Calculated properties

compound; space group; system; measured; theory; theoretical minimum direct energy gap [eV]
PbSe; -; nanosheet, uniaxial strain of -0.5% in the sheet plane, transverse to the shortest primitive vector; -; r2SCAN; 1.647
ordered OsGe0.25Si0.75; R3; -3% isotropic strain within the (11-20) plane; -; PBE; 0.347
Cs2TeSe2; Cmc21; -0.8% uniaxial strain along [010]; -; PBE; 0.830
2H-WSe2; P63/mmc; -; smallest direct gap = 1.69 eV (as the energy of the A exciton, extrapolated to 0 K, by reflectance contrast spectroscopy, on a flake 20 nm thick); B3PW91; 2.564
monoclinic LaTaO4; P21/c; -; -; HSE06@PBE; 5.474
ordered In0.5Al0.25Ga0.25P0.75As0.25; Pmm2; under 3 GPa pressure; -; GW (G0W0@PBE); 1.750
BN; P-6m2; [11-20] axis strained by +1%, remaining dimensions unchanged; BN (hexagonal layered, P63/mmc): smallest direct gap = 6.36 eV (film, 300 K, photocurrent excitation spectroscopy); HSE06@PBE; 5.787
CdZn5S6; P3m1; -; -; HSE06; 2.901